NaMgZnBeScSe5 (P1); r2SCAN; theoretical E<sub>gap</sub> 1.73 eV
Li<sub>7</sub>NbO<sub>6</sub> (R3, no. 146); r2SCAN; ε<sub>STH</sub> − ε<sub>VBM</sub> 2.35 eV; E<sub>ST</sub>(h⁺) 0.87 eV
Sc<sub>2</sub>Co<sub>3</sub>Ga (R-3m, no. 166), (10-17) face; r2SCAN; WF 3.56 eV
LiAl<sub>7</sub>O<sub>2</sub>N<sub>6</sub> (P2/m, no. 10); r2SCAN; shear modulus 103 GPa; Young's modulus of elasticity 258 GPa
antimony trioxide (R-3c, no. 167); r2SCAN; formation energy -1.31 eV per atom; vs expt.: Sb2O3 (Fd-3m): formation enthalpy -715.9 kJ/mol (298 K, Kubaschewski thermochemical tables)
Pd<sub>2</sub>PtGe (Pnma, no. 62); r2SCAN; bulk modulus K 168 GPa
BeHfN2 (P3m1); r2SCAN; crystallographic density D<sub>x</sub> 8.61 g/cc; cohesive energy (E<sub>coh</sub>) 6.38 eV per atom
HgSCl (P-3m1, no. 164); HSE06; theoretical minimum direct band gap 1.54 eV
Ba<sub>2</sub>ZrNbO<sub>6</sub> (P-6m2, no. 187), gap: HSE06, wavelength: 589, thickness: 500; r²SCAN with independent particles and HSE06's gap, at long wavelengths; n(0) (IPA) 2.22; zero-frequency birefringence at the independent-particle level 0.236
Rb<sub>5</sub>K<sub>2</sub>Ag<sub>8</sub>V<sub>5</sub>O<sub>20</sub> (C2, no. 5); r²SCAN+rVV10 (remark: or more); electron effective mass in the heaviest direction 50 m_0; hole effective mass in the heaviest direction 50 m_0
NiAl<sub>2</sub>S<sub>3</sub> (Cmc2<sub>1</sub>, no. 36); r2SCAN; net spin moment 0.00 Bohr magnetons per atom
B<sub>4</sub>As<sub>3</sub>S<sub>4</sub> (P312, no. 149); r²SCAN+rVV10; net spin moment 0.00 Bohr magnetons per atom
Ti<sub>2</sub>ReNi<sub>2</sub>Ga (P-3m1, no. 164), (11-20) face, sites: 2; the study of adsorption in the RPA (on RPBE's orbitals and r²SCAN's structures); CO adsorption energy (RPA) -1.61 eV; RPA energy of CO bound to a single surface atom minus that at its lowest-energy other site -0.03 eV
beta-dicalcium silicate; r2SCAN; formation energy -3.31 eV per atom; vs expt.: formation enthalpy -2307 kJ/mol, or -3.416 eV/atom (β (larnite), 298 K)
LaYbNiN (Cmcm, no. 63); r2SCAN; volume 18.9 A^3/atom
Ga(NH2)F2 (P212121); HSE06; theoretical minimum direct band gap 5.84 eV
Ag<sub>2</sub>Te<sub>3</sub>O<sub>8</sub> (P-1, no. 2); r2SCAN; volume 14.6 A^3/atom
TaFeB (P-62m, no. 189); r2SCAN; shear modulus 186 GPa; Young's modulus of elasticity 452 GPa
Cs<sub>2</sub>GaPaSe<sub>5</sub> (C2/m, no. 12); r²SCAN+rVV10; volume 34.9 A^3/atom
HgIr<sub>2</sub>S<sub>4</sub> (Fd-3m, no. 227); r²SCAN+rVV10; formation energy -0.46 eV per atom
calcium oxide (P4/mmm, no. 123); r2SCAN; crystallographic density D<sub>x</sub> 3.18 g/cc; cohesive energy (E<sub>coh</sub>) 5.60 eV per atom; vs expt.: CaO (Fm-3m): density 3.32 g/cm³ (theoretical density); CaO (cubic, Fm-3m): cohesive energy 5.5 eV per atom (atomization enthalpy at 298 K, thermochemical cycle)
Mg<sub>3</sub>AsN (Pnma, no. 62); r2SCAN; net spin moment 0.00 Bohr magnetons per atom
Zr<sub>3</sub>Si<sub>2</sub>AsS<sub>3</sub> (Pmmn, no. 59); r2SCAN; crystallographic density D<sub>x</sub> 5.30 g/cc; formation energy ΔE<sub>cp</sub> relative to the most competing phases 36 meV atom⁻¹; cohesive energy (E<sub>coh</sub>) 5.58 eV per atom; total DOS at the Fermi energy 0.26 per eV per atom
AlSn<sub>3</sub>I<sub>5</sub>Cl<sub>4</sub> (P-3, no. 147); r2SCAN; formation energy -0.95 eV per atom
molybdenum(III) oxide (Pbcn, no. 60); r²SCAN+U; shear modulus 71 GPa; Young's modulus of elasticity 191 GPa
ZnBeS<sub>2</sub> (Pmc2<sub>1</sub>, no. 26); r2SCAN; formation energy -1.08 eV per atom
Ga<sub>2</sub>MoO<sub>6</sub> (P4<sub>2</sub>/mnm, no. 136); r²SCAN+rVV10; bulk modulus K 226 GPa
Y<sub>2</sub>ZnF<sub>8</sub> (P2<sub>1</sub>/c, no. 14); r2SCAN; crystallographic density D<sub>x</sub> 4.84 g/cc; formation energy ΔE<sub>cp</sub> relative to the most competing phases 37 meV atom⁻¹; cohesive energy (E<sub>coh</sub>) 5.45 eV per atom
CdBe<sub>3</sub>Te<sub>4</sub> (I-42m, no. 121); r2SCAN; crystallographic density D<sub>x</sub> 5.31 g/cc; formation energy ΔE<sub>cp</sub> relative to the most competing phases 40 meV atom⁻¹; cohesive energy (E<sub>coh</sub>) 3.14 eV per atom
Ni<sub>6</sub>Sn<sub>5</sub> (C2/c, no. 15); r2SCAN; shear modulus 67 GPa; Young's modulus of elasticity 172 GPa
InGa<sub>5</sub>Al<sub>2</sub>N<sub>8</sub> (I-4m2, no. 119); r²SCAN+rVV10; crystallographic density D<sub>x</sub> 5.65 g/cc; formation energy ΔE<sub>cp</sub> relative to the most competing phases 49 meV atom⁻¹; cohesive energy (E<sub>coh</sub>) 4.81 eV per atom
Sr2PdO3 (Pmm2); HSE06; theoretical E<sub>gap</sub> 1.75 eV